Calculations on a (11-20)-oriented hexagonal Cu3Sn surface [P63/mmc] (13.7 Å film) with r2SCAN+SOC yield a calculated E_gap of 0.00 eV. Measurements on bulk Cu3Sn (Cmcm) find a band gap of 0 eV (metallic, no gap).
With r2SCAN+SOC, we obtain for a (110)-oriented tetragonal Sr2AgZn surface [P4/mmm] (8.2 Å film) a surface energy per unit area of 0.59 J m-2.
With HSE06, we obtain for orthorhombic RaAg2SiS4 [I222] a 50th-percentile optical transition energy of 6.935 eV.
Calculations on neutral antisite Sn on the Se sublattice (site 1 of 8) in trigonal Sn2Pt3S2Se8 [P3m1] (45-atom cell) with r2SCAN+D3(BJ) yield an average outward displacement of the defect's nearest neighbors of 0.076 Å and a greatest distance moved by any host atom of 0.790 Å.
Calculations on Nb substituting for Ir in Ca4IrO6 [R-3c] (1 in 4) with PBEsol yield a total spin moment per cell of 2 μB and a maximum local spin moment of 0.424 μB.
Calculations on Au substituting for Pd (site 3 of 4) in Ti2Pd9Ge [P4/mmm] (1 in 36) with r²SCAN yield a ΔE_sub of 0.38 eV.
Calculations on monoclinic SrCa3S2Cl4 [Pm] with r2SCAN+D3(BJ) yield an average distance between Ca and its 6 nearest neighbours of 2.802 Å and an average distance between Sr and its 6 nearest neighbours of 2.914 Å.
With TASK, we obtain for Ba substituting for Y (site 2 of 2) in h-yttrium indium oxide (1 in 6) a total spin moment per cell of 1 μB and a maximum local spin moment of 0.096 μB.